| formula | space group | system | method | remark | result | lab value |
|---|---|---|---|---|---|---|
| trigonal ordered SnS₁.₅Se₀.₅ | P3m1, no. 156 | +1% biaxial strain in the (0001) plane | r2SCAN+rVV10 | - | calculated largest spacing between adjacent energy levels near the Fermi level 0.969 eV; calculated energy of the lowest unoccupied state relative to the highest occupied state 0.969 eV | - |
| monoclinic ordered MgGa₀.₅Al₁.₅O₄ | C2/m, no. 12 | Zn at the Mg position (Zn_Mg), 1 of 4 replaced | HSE06@PBE | - | calculated largest spacing between adjacent energy levels near the Fermi level 4.968 eV; calculated energy of the lowest unoccupied state relative to the highest occupied state 4.968 eV | - |
| InAl5N6 | Cm | - | HSE06@PBE | - | calculated largest spacing between adjacent energy levels near the Fermi level 3.910 eV; calculated energy of the lowest unoccupied state relative to the highest occupied state 3.910 eV | - |
| cubic ordered Zn₀.₂₅Cd₀.₇₅O | P-43m, no. 215 | neutral Cd monovacancy (V_Cd), 32 atoms/cell | r²SCAN | - | calculated largest spacing between adjacent energy levels near the Fermi level 0.375 eV; calculated energy of the lowest unoccupied state relative to the highest occupied state 0.000 eV | undoped Zn0.25Cd0.75O (alloy, Fm-3m): optical gap 2.8 eV |
| In2O3 | R3m | neutral O vacancy (site 3 of 3), 35-atom cell | PBEsol | - | calculated largest spacing between adjacent energy levels near the Fermi level 0.220 eV; calculated energy of the lowest unoccupied state relative to the highest occupied state 0.000 eV | In2O3 (Ia-3): optical gap 3.75 eV (direct, undoped) |
| scheelite-type CaMoO4 | I41/a | - | HSE06@PBE | - | calculated largest spacing between adjacent energy levels near the Fermi level 5.197 eV; calculated energy of the lowest unoccupied state relative to the highest occupied state 5.197 eV | band gap 4.76 eV (single crystal, optical absorption edge) |
| orthorhombic ordered AlSe₀.₅S₀.₅ | Pmn2₁, no. 31 | - | HSE06 | - | calculated largest spacing between adjacent energy levels near the Fermi level 2.519 eV; calculated energy of the lowest unoccupied state relative to the highest occupied state 2.519 eV | - |
| orthorhombic ordered AlP₀.₂₅As₀.₇₅ | Pmm2, no. 25 | Sn at the As position (Sn_As) (site 2 of 2), 1 of 12 replaced | PBE+D3 | - | calculated largest spacing between adjacent energy levels near the Fermi level 0.944 eV; calculated energy of the lowest unoccupied state relative to the highest occupied state 0.000 eV | - |
| sphalerite-type CdSe | - | Ag at the Cd position (Ag_Cd), 1 of 16 replaced | PBE | doubtful | calculated largest spacing between adjacent energy levels near the Fermi level 0.403 eV | undoped CdSe (sphalerite, F-43m): band gap 1.7 eV (300 K, direct) |
| cubic TaK₂SbO₆ | Fm-3m, no. 225 | - | r2SCAN+D3(BJ) | - | calculated largest spacing between adjacent energy levels near the Fermi level 3.469 eV; calculated energy of the lowest unoccupied state relative to the highest occupied state 3.469 eV | - |
| Ga₄In₂SeS₅ | - | neutral S monovacancy (V_S) (site 1 of 5) in a sheet, 36 atoms/cell | HSE06 | - | calculated largest spacing between adjacent energy levels near the Fermi level 1.242 eV; calculated energy of the lowest unoccupied state relative to the highest occupied state 1.242 eV | - |
| trigonal SnGe₂SeTe₂ | P3m1, no. 156 | Sb at the Ge position (Sb_Ge) (3-fold site), 1 of 8 replaced | optB88-vdW | doubtful: the k-points may have missed a band edge, or a crossing of bands | calculated largest spacing between adjacent energy levels near the Fermi level 0.595 eV | - |